First-principles data

blue gold (AuIn2) | r2SCAN meta-GGA | density: 9.99 g/cm³ | cohesive energy: 3.05 eV/atom | states at Fermi level: 0.328 per eV per atom; vs lab value: density = 10.3 g/cm³
LiScSe2 in No. 59 | r2SCAN meta-GGA | calculated least direct gap: 1.49 eV
Ba3Pd2 in No. 166 | r2SCAN meta-GGA | net moment: 0.00 μB/atom
MgSO4·H2O in C2/c | r2SCAN+rVV10 | volume: 9.7 Å³/atom; vs lab value: volume = 9.88 Å³/atom (diffraction)
NbO2(ClO2) in No. 5 | r2SCAN meta-GGA | electronic permittivity: 4.09
Ce2BeSi3 in P-6m2 | GGA-PBE | energy of formation: -0.61 eV/atom
Ca3MgTiN4 in No. 2 | a learned potential, on a structure that the potential relaxed and DFT didn't | volume by a learned potential, on a structure that it relaxed and DFT didn't: 14.55 Å³ per atom | formation energy by a learned potential, on a structure that it relaxed and DFT didn't: -1.180 eV per atom | energy above rivals by a learned potential, on a structure that it relaxed and DFT didn't: 16 meV per atom
PbSnF4 in No. 13 | r2SCAN meta-GGA | electronic permittivity: 3.56